DFT results

## Sn4Se3S (Pmn21)
HSE results
theoretical energy gap: 0.59 eV
measured: Sn4Se3S (alloy, Pnma): band gap = 0.94 eV (300 K)

## La4CoIn (C2/m)
r2SCAN+rVV10 results
calculated density: 6.88 g/cm^3
E_hull (compound itself excluded from the hull): 27 meV per atom
E_coh per atom: 4.35 eV atom⁻¹
density of states at the Fermi energy: 0.84 per eV per atom